Computed values

| compound | space group | theory | remark | result | experimental value |
|---|---|---|---|---|---|
| orthorhombic Ge1 N1 Zr3 | Cmcm | r2SCAN | metallic, and in good metals electrons carry most of the heat | κe (Wiedemann–Franz, 300 K) 20 W/mK; ratio of bulk modulus to shear modulus 1.71; longitudinal acoustic velocity 6.46 km s⁻¹; shear wave velocity 3.71 km s⁻¹; average speed of sound 4.12 km s⁻¹; θD 478 K; amorphous limit of the lattice thermal conductivity 1.2 W/mK | - |
| cubic Al4 Hf1 Zr1 | F-43m | r2SCAN | metallic, and in good metals electrons carry most of the heat | κe (Wiedemann–Franz, 300 K) 24 W/mK; ratio of bulk modulus to shear modulus 1.18; longitudinal acoustic velocity 6.64 km s⁻¹; shear wave velocity 4.19 km s⁻¹; average speed of sound 4.61 km s⁻¹; θD 530 K; amorphous limit of the lattice thermal conductivity 1.2 W/mK | - |
| cubic As12 Rh4 Sr1 | Im-3 | r2SCAN | metallic, and in good metals electrons carry most of the heat | κe (Wiedemann–Franz, 300 K) 4.8 W/mK; ratio of bulk modulus to shear modulus 1.77; longitudinal acoustic velocity 5.34 km s⁻¹; shear wave velocity 3.03 km s⁻¹; average speed of sound 3.37 km s⁻¹; θD 378 K; amorphous limit of the lattice thermal conductivity 0.90 W/mK | - |
| Sc4CO2N | I4/mmm | r2SCAN | metallic, and in good metals electrons carry most of the heat | κe (Wiedemann–Franz, 300 K) 49 W/mK; ratio of bulk modulus to shear modulus 1.28; longitudinal acoustic velocity 9.60 km s⁻¹; shear wave velocity 5.94 km s⁻¹; average speed of sound 6.55 km s⁻¹; θD 864 K; amorphous limit of the lattice thermal conductivity 2.3 W/mK | - |
| rhombohedral Pt3 Sn4 | R-3m | r2SCAN | metallic, and in good metals electrons carry most of the heat | κe (Wiedemann–Franz, 300 K) 55 W/mK; ratio of bulk modulus to shear modulus 3.19; longitudinal acoustic velocity 3.87 km s⁻¹; shear wave velocity 1.82 km s⁻¹; average speed of sound 2.05 km s⁻¹; θD 220 K; amorphous limit of the lattice thermal conductivity 0.54 W/mK | - |
| cubic Au1 Mn3 N1 | Pm-3m | r2SCAN | metallic, and in good metals electrons carry most of the heat | electronic thermal conductivity at room temperature from the Wiedemann–Franz law (PBEsol) 24 W/mK; ratio of bulk modulus to shear modulus 1.66; longitudinal acoustic velocity 5.34 km s⁻¹; shear wave velocity 3.08 km s⁻¹; average speed of sound 3.42 km s⁻¹; θD 434 K; amorphous limit of the lattice thermal conductivity 1.2 W/mK | - |
| ScTi2PtN | I4/mcm | r2SCAN | metallic, and in good metals electrons carry most of the heat | κe (Wiedemann–Franz, 300 K) 20 W/mK; ratio of bulk modulus to shear modulus 1.89; longitudinal acoustic velocity 6.33 km s⁻¹; shear wave velocity 3.53 km s⁻¹; average speed of sound 3.93 km s⁻¹; θD 480 K; amorphous limit of the lattice thermal conductivity 1.3 W/mK | - |
| Ca2Pt3CuSi4 | P-4m2 | r2SCAN | metallic, and in good metals electrons carry most of the heat | κe (Wiedemann–Franz, 300 K) 26 W/mK; ratio of bulk modulus to shear modulus 2.84; longitudinal acoustic velocity 4.85 km s⁻¹; shear wave velocity 2.37 km s⁻¹; average speed of sound 2.67 km s⁻¹; θD 308 K; amorphous limit of the lattice thermal conductivity 0.80 W/mK | - |
| rhombohedral Ca1 Ga1 Rh1 Sr1 | R3m | r2SCAN+rVV10 | metallic, and in good metals electrons carry most of the heat | κe at room temperature (Wiedemann–Franz, r2SCAN) 28 W/mK; ratio of bulk modulus to shear modulus 3.15; longitudinal acoustic velocity 3.30 km s⁻¹; shear wave velocity 1.56 km s⁻¹; average speed of sound 1.76 km s⁻¹; θD 168 K; amorphous limit of the lattice thermal conductivity 0.37 W/mK | - |
| LaNiC2 | Amm2 | r2SCAN | metallic, and in good metals electrons carry most of the heat | κe (Wiedemann–Franz, 300 K) 9.2 W/mK; ratio of bulk modulus to shear modulus 1.70; longitudinal acoustic velocity 6.16 km s⁻¹; shear wave velocity 3.53 km s⁻¹; average speed of sound 3.92 km s⁻¹; θD 486 K; amorphous limit of the lattice thermal conductivity 1.3 W/mK | Debye temperature = 445 K (orthorhombic Amm2, calorimetric, low-temperature specific heat) |
| rhombohedral In1 Se6 Ti3 | R-3 | r2SCAN+rVV10 | metallic, and in good metals electrons carry most of the heat | κe at room temperature (Wiedemann–Franz, r2SCAN) 5.8 W/mK; ratio of bulk modulus to shear modulus 1.44; longitudinal acoustic velocity 3.30 km s⁻¹; shear wave velocity 1.98 km s⁻¹; average speed of sound 2.19 km s⁻¹; θD 222 K; amorphous limit of the lattice thermal conductivity 0.47 W/mK | - |
| tetragonal Nb1 Ni2 Zn1 | P4/mmm | r2SCAN | metallic, and in good metals electrons carry most of the heat | κe (Wiedemann–Franz, 300 K) 59 W/mK; ratio of bulk modulus to shear modulus 2.52; longitudinal acoustic velocity 5.66 km s⁻¹; shear wave velocity 2.88 km s⁻¹; average speed of sound 3.23 km s⁻¹; θD 411 K; amorphous limit of the lattice thermal conductivity 1.2 W/mK | - |